First-principles data

In$_{6}$Te$_{3}$SeS$_{2}$, free-standing 2D crystal
functional: PBE
lattice parameter a: 4.187 Å
b: 21.62 Å
average nearest-neighbor distance: 2.694 Å
vertical distance between the top and bottom atoms: 5.887 Å

orthorhombic TiNiSi in Pnma, -3% uniaxial strain along [010]
functional: PBE
lattice parameter a: 6.225 Å
b: 3.554 Å
lattice parameter c: 7.096 Å
mass density: 5.697 g/cm3
average nearest-neighbor distance: 2.382 Å
d$_{min}$(Si–first shell): 2.289 Å
expt.: TiNiSi (Pnma): a = 6.139 Å (powder, Guinier X-ray diffraction, on the paper's own axes)

InGaAl4N6 in P3m1, #156, at 5 GPa
functional: PBEsol
lattice parameter a: 3.158 Å
lattice parameter c: 15.44 Å
mass density: 4.689 g/cm3
average nearest-neighbor distance: 1.899 Å
d$_{min}$(N–first shell): 1.858 Å
largest N–ligand distance in the first coordination shell: 2.049 Å

monoclinic KNaH$_{2}$S$_{2}$ in Pm, no. 6
functional: PBE
remark: doubtful
lattice parameter a: 4.230 Å

NdMn6Pb6 in Immm
functional: PBE
lattice parameter a: 5.770 Å
b: 9.629 Å
lattice parameter c: 10.06 Å

orthorhombic HfSn$_{2}$SiO$_{8}$ in Pmmm, no. 47
functional: r2SCAN
lattice parameter a: 3.084 Å
b: 6.564 Å
lattice parameter c: 6.643 Å
mass density: 7.062 g/cm3
average nearest-neighbor distance: 1.953 Å

monoclinic In$_{3}$AlSb$_{4}$ in Pm, no. 6
functional: PBE
lattice parameter a: 7.979 Å
b: 4.604 Å
lattice parameter c: 15.18 Å
mass density: 5.114 g/cm3
average nearest-neighbor distance: 2.794 Å
cell angle beta (conventional cell): 90.03 °

W$_{2}$S$_{3}$Se, free-standing 2D crystal
functional: PBEsol
lattice parameter a: 3.176 Å
b: 5.496 Å
average nearest-neighbor distance: 2.418 Å
vertical distance between the top and bottom atoms: 3.290 Å

trigonal PbSbAsO$_{6}$ in P312, no. 149, +1% isotropic strain within the (0001) plane
functional: PBE
lattice parameter a: 5.238 Å
lattice parameter c: 5.455 Å
mass density: 6.404 g/cm3
average nearest-neighbor distance: 1.985 Å
d$_{min}$(Pb–first shell): 2.596 Å
largest Pb–ligand distance in the first coordination shell: 2.596 Å

monoclinic LaYTa$_{2}$O$_{8}$ in P2, no. 3
functional: PBE
lattice parameter a: 5.242 Å
b: 5.671 Å
lattice parameter c: 5.427 Å
mass density: 7.437 g/cm3
average nearest-neighbor distance: 2.005 Å
cell angle beta (conventional cell): 96.59 °

tetragonal Cd$_{3}$SSe$_{2}$ in I$\bar{4}$m2, no. 119
functional: PBE
lattice parameter a: 4.324 Å
lattice parameter c: 18.31 Å
mass density: 5.115 g/cm3
average nearest-neighbor distance: 2.633 Å

trigonal ZrPt$_{2}$Se$_{6}$ in P$\bar{3}$m1, no. 164, +2% [1$\bar{1}$00] uniaxial strain
functional: PBE+D3(BJ)
lattice parameter a: 3.794 Å
lattice parameter c: 15.79 Å
mass density: 8.167 g/cm3
average nearest-neighbor distance: 2.577 Å
d$_{min}$(Se–first shell): 2.515 Å
largest Se–ligand distance in the first coordination shell: 2.709 Å